DFT results

crystal	symmetry	theory	atomic volume [Å³ per atom]	experiment
Ag3CuAu2Sn2	No. 6	PET-OMat-S (machine-learned potential)	18.9	-
SmRuSi	P4/nmm	PBEsol	19.7	volume 19.50 Å³/atom (diffraction)